Simulation summary

Formula, Space group, Theory, E_form [eV atom⁻¹], measured
filled β-cristobalite-type CsN2Ta, -, PBE, -0.91, -
orthorhombic barium silicide, -, r2SCAN, -0.46, "formation enthalpy -140 kJ/mol (powder, Knudsen effusion vapour pressures)"
CsHg2Sb3Zn2, P6_3/mmc, r²SCAN+rVV10, -0.12, -
KNaS, Pnma, r²SCAN+rVV10, -1.31, -
Cs2O6PaU, Fm-3m, HSE06, -3.10, -
Be2C2Ta, P-3m1, r2SCAN, -0.39, -
Co3NaO6, C2/m, r2SCAN, -1.35, -
ordered K0.5Li0.5CdBi, Amm2, r2SCAN, -0.37, -
vacancy-ordered double perovskite Cs2I6Pd, -, r2SCAN, -0.94, -
BaHo2PdO5, P4/mbm, PBE, -2.69, -
Sc2CF2, R-3m, r2SCAN, -2.69, -
AsMnRh, P-62m, r2SCAN, -0.52, -